Computed values

VRuPtPd [Pmmm]; PET-MAD-S 1.6 (machine-learned potential); lowest zone-center optical phonon frequency (negative if imaginary): 83.89 1/cm
α-MoB₂; DFT-PBEsol; density of states N(E) averaged over approximately E_F ± 0.4 eV: 0.478 states/eV per atom
trigonal Cs₃LiMoWO₈ [P3m1]; rSCAN (remark: doubtful: it includes the strain energy of another functional's geometry); formation enthalpy: -2.30 eV atom⁻¹
Si7C [Pmm2], -2.4% uniaxial strain along [100]; DFT-r2SCAN; a-axis length: 3.548 Å; unit cell dimension b: 7.371 Å; lattice parameter c: 5.200 Å; ρ: 2.547 g/cm^3; avg. NN distance r_NN: 2.130 Å; shortest center-to-vertex distance in the Si coordination polyhedron: 1.937 Å
cubic ScHfMo₄ [F-43m]; PBEsol+DMFT; highest long-lived on-site d-electron moment in the paramagnetic (PM) phase: 0.079 μ_B; max. instantaneous d moment: 1.773 μ_B; quasiparticle mass renormalisation: 1.066
alpha-cristobalite SiO₂, -1% biaxial strain parallel to (100); non-SCC DFTB (tight binding); E_strained − E_unstrained: 0.395 meV atom⁻¹; average in-plane stress (σ_xx + σ_yy)/2 (tensile > 0): -0.470 GPa
monoclinic Sr₂SbSnP [P2₁/m]; DFT-PBEsol (remark: without LO-TO splitting); highest Γ-point phonon frequency: 288 1/cm
monoclinic Na₂Pb₂S₃ [C2/m], uniaxial [001] strain of +0.75%; DFT-r2SCAN (remark: without LO-TO splitting); highest Γ-point phonon frequency: 258 1/cm
Sr2Ca [R-3m]; DFT-r2SCAN; resistivity ρ at 300 K: 18.2 micro-ohm cm
tetragonal LiCd₂GaS₄ [I-42m], -3% biaxial strain parallel to (001); PET-OMat-S (machine-learned potential) (remark: without LO-TO splitting); highest Γ-point phonon frequency: 356 1/cm
hexagonal YPdP [P6₃/mmc], +2% biaxial strain parallel to (0001); DFT (LDA); mean atomic volume: 18.2 Å³ per atom
monoclinic RuPSe [P2₁/c], +2.25% equibiaxial strain in (001), other strain components zero; DFT-HSE06; calculated direct band gap: 1.530 eV; E_strained − E_unstrained: 21.92 meV atom⁻¹; average in-plane stress (σ_xx + σ_yy)/2 (tensile > 0): 9.215 GPa
C40 CrSi₂, -3% equibiaxial strain in (0001), other strain components zero; DFT-PBEsol; E_strained − E_unstrained: 36.98 meV atom⁻¹; average in-plane stress (σ_xx + σ_yy)/2 (tensile > 0): -18.34 GPa
tetragonal Ba₂ZnO₂ClBr [I4mm]; DFT-PBEsol (remark: without LO-TO splitting); highest Γ-point phonon frequency: 385 1/cm
BaPdAgZn [R3m]; DFT-HSE06; formation enthalpy: -0.46 eV atom⁻¹
orthorhombic Ca₄TeSeF₄ [Cmmm], +2% biaxial strain parallel to (001); GLLB-SC; calculated direct band gap: 4.214 eV
3R-MoSe₂, -3% axial strain along [11-20] at fixed cross-section; HSE06+D3 (remark: without LO-TO splitting); highest Γ-point phonon frequency: 375 1/cm [experiment: MoSe2 (bilayer, P63/mmc): highest zone-centre phonon 354 cm⁻¹ (few layers, 2 layers, 4 K, near-resonant Raman)]
InAlO3 [Cmc21]; r2SCAN+D3(BJ); ρ: 5.217 g/cm^3; avg. NN distance r_NN: 1.841 Å; a-axis length: 3.204 Å; unit cell dimension b: 14.84 Å; lattice parameter c: 5.082 Å; average O-site bond length (first coordination sphere): 1.787 Å
orthorhombic Ta₂WB₄ [Immm]; DFT-PBEsol; lowest zone-center optical phonon frequency (negative if imaginary): 120.0 1/cm
tetragonal LuAg₂GaS₄ [I-4]; DFT-HSE06; calculated electronic band gap: 2.75 eV
tetragonal LiMgLaPd₂ [I-4m2], uniaxial [100] strain of -0.8%; r2SCAN+SOC; density of states N(E) averaged over approximately E_F ± 0.2 eV: 0.461 states/eV per atom; E_strained − E_unstrained: 0.272 meV atom⁻¹; uniaxial normal stress (compression negative): -0.494 GPa
LaRhP [I41md]; PET-OMat-S (machine-learned potential); mean atomic volume: 20.7 Å³ per atom
rhombohedral Cd₂Pb₂SeTe₃ [R3m], with the lattice vectors of Cd₂Hg₂SeTe₃; DFT-PBEsol; lowest zone-center optical phonon frequency (negative if imaginary): -33.93 1/cm
Mg3ZnO4 [Pmmm], -1% uniaxial strain along [010]; DFT-r2SCAN; mean atomic volume: 9.3 Å³ per atom
orthorhombic SrAgZn₂Ga [Imm2]; DFT-PBEsol (remark: without LO-TO splitting); highest Γ-point phonon frequency: 188 1/cm
KHf2N3 [P-3m1]; DFT-HSE06; calculated direct band gap: 3.590 eV
tetragonal AgCu₈ [I4/mmm], +1.6% biaxial strain parallel to (001); BEEF-vdW; mean atomic volume: 13.1 Å³ per atom
ScInAl2N4 [C2/m]; vdW-DF-cx (remark: doubtful: it includes the strain energy of another functional's geometry); formation enthalpy: -1.28 eV atom⁻¹
HfZrC2 [P4/mmm]; DFT-PBEsol; ρ: 9.779 g/cm^3; avg. NN distance r_NN: 2.319 Å; average bond length from Zr to its 6 closest atoms: 2.319 Å; average bond length from Hf to its 6 closest atoms: 2.319 Å
Tl3In2Cl2Br3 [Cm]; DFT-r2SCAN (remark: doubtful); directionally averaged hole effective mass (harmonic mean): 0.439 m_0
tetragonal GaAl₄As₅ [I-4m2], with the lattice vectors of GaAl₄P₅; DFT (LDA); calculated direct band gap: 1.202 eV
trigonal Ti₃Cu₂Al₃ [P3m1]; DFT-r2SCAN; density of states N(E) averaged over approximately E_F ± 0.2 eV: 0.494 states/eV per atom; near-E_F spin polarization: -26.24 %; maximum spin magnetic moment on a single atom: 1.112 μ_B